crystal; space group; system; theory; result; experiment
blue gold (AuIn2); -; +1.5% uniaxial strain along [110]; optB88-vdW; mean atomic volume 25.4 Å³ per atom; unstrained AuIn2 (Fm-3m): volume 22.91 Å³/atom (diffraction)
CdTi; P-6m2; -; DFT (r2SCAN); "density of states within about 0.2 eV of the Fermi energy 0.686 states/eV per atom; direction-averaged Drude plasma frequency 3.544 eV; ab-plane unscreened plasma frequency 4.311 eV; intraband plasma energy for polarisation parallel to the c axis 0.707 eV; ρ × λ (directional average) 19.43 10⁻¹⁶ Ω m²; basal-plane resistivity scaling figure of merit (ρ_0λ) 13.17 10⁻¹⁶ Ω m²"; -